Computed values

[DFT-LDA] RbZnBi in P-6m2: volume = 33 Å³ per atom
[r2SCAN+rVV10] Sn2MoSiO6 in R3: volume = 15 Å³ per atom
[GGA-PBEsol] VH4O2BrCl in Cm (remark: not the ground state): hole mass (harmonic mean over directions) = 3.365 m_e, highest zone-centre vibration of the computed cell = 3439 cm⁻¹, largest spin moment on one atom = 2.308 μB
[r²SCAN] Cs2Au2Te5Se in C2: mean distance from Se to its 2 nearest neighbours = 2.619 Å, mean distance from Te to its 2 nearest neighbours = 2.694 Å
[HISS] InGa3As4 in Pmm2, (010) biaxial strain, ε = +0.5%: calculated smallest direct gap = 1.392 eV, energy relative to the unstrained cell = 0.604 meV/atom, mean in-plane stress, positive in tension = 0.810 GPa [experiment: In0.25Ga0.75As (alloy, F-43m): band gap = 1.18 eV (film, strained on GaAs, optical measurement)]
[GGA-PBEsol] LiIn2NbO6 in R3: hole mass (harmonic mean over directions) = 2.148 m_e, shear modulus (Hill average) = 45.32 GPa, Young's modulus (Hill average) = 116.3 GPa, elastic constant C11 = 199.8 GPa, elastic constant C12 = 89.57 GPa
[HSE] BaScCuSe3 in Cmcm: calculated smallest direct gap = 1.755 eV
[r²SCAN] TiCo2Ni in P4/mmm (remark: doubtful): calculated band gap = 0.0 eV
[evGW0@r2SCAN] Li5GaO4 in P2/m: calculated band gap = 6.9 eV
[MACE-MPA-0 (machine-learned potential)] Li2HgGeS2Te2 in Fmm2: volume = 27 Å³ per atom
[GGA-PBEsol] B20 RuSi, uniaxially strained by +3% along [001], zero transverse strain (remark: without LO-TO splitting): highest zone-center phonon frequency = 435 cm⁻¹
[r²SCAN] BiSbIn2O6 in R3: static dielectric constant = 13
[r²SCAN] BaPbWO6 in P312: lattice constant a = 5.539 Å, lattice constant c = 5.587 Å, density = 6.984 g/cm³, mean distance to the nearest neighbour = 2.046 Å, shortest distance from O to its first shell of neighbours = 1.930 Å, longest distance from O to its first shell of neighbours = 2.168 Å
[DFT-LDA] Ti4C3N in Pm-3m: Poisson's ratio (Hill average) = 0.203, longitudinal speed of sound in a polycrystal = 10.52 km/s, transverse speed of sound in a polycrystal = 6.421 km/s, elastic Debye temperature = 996.2 K
[GGA-PBEsol] orthorhombic PtSi in Pnma: formation energy = -0.7 eV per atom [experiment: formation enthalpy = -120 kJ/mol (298.15 K)]
[DFT-LDA] GaAl4As5 in I-4m2: hole mass (harmonic mean over directions) = 0.202 m_e
[GGA-PBEsol] WMoRuNi in Pmmm: bulk modulus = 297 GPa
[GGA-PBEsol] Mg2SiO4 in P-3m1, (0001) biaxial strain, ε = +2%: energy relative to the unstrained cell = 5.713 meV/atom, mean in-plane stress, positive in tension = 4.201 GPa
[GGA-PBEsol] Ca2Pd4SiGeSb2 in Amm2: lowest optical phonon at the zone centre (negative if imaginary) = 37.98 cm⁻¹
[r²SCAN] BeCd4SSe4 in Imm2: formation energy = -0.8 eV per atom
[PET-OMat-S (machine-learned potential)] Ba2Ag5LaSe5S in Cm, (010) biaxial strain, ε = +0.5%: volume = 27 Å³ per atom
[GGA-PBEsol] La3Fe2RuCo6 in C2/m (remark: doubtful: it relaxed to a cell whose proportions differ from the given one's by over 8%): energy of mixing from LaRuCo2 and LaFeCo2 in the R-3m structure = -1.965 meV/atom, Poisson's ratio (Hill average) = 0.328, longitudinal speed of sound in a polycrystal = 4.600 km/s, transverse speed of sound in a polycrystal = 2.326 km/s, elastic Debye temperature = 300.1 K
[PET-OMat-S (machine-learned potential)] cubic BaF2, (110) biaxial strain, ε = +1.6% (remark: without LO-TO splitting): highest zone-center phonon frequency = 233 cm⁻¹ [experiment: unstrained BaF2 (fluorite, Fm-3m): highest zone-centre phonon = 240.9 cm⁻¹ (single crystal, 300 K, Raman spectroscopy)]
[HSE] rock-salt YN, [001]–[110] shear strain: +1.2%: calculated smallest direct gap = 1.510 eV, energy relative to the unstrained cell = 0.890 meV/atom, shear stress = 1.634 GPa [experiment: unstrained YN (Fm-3m): smallest direct gap = 1.45 eV (powder, optical absorption edge)]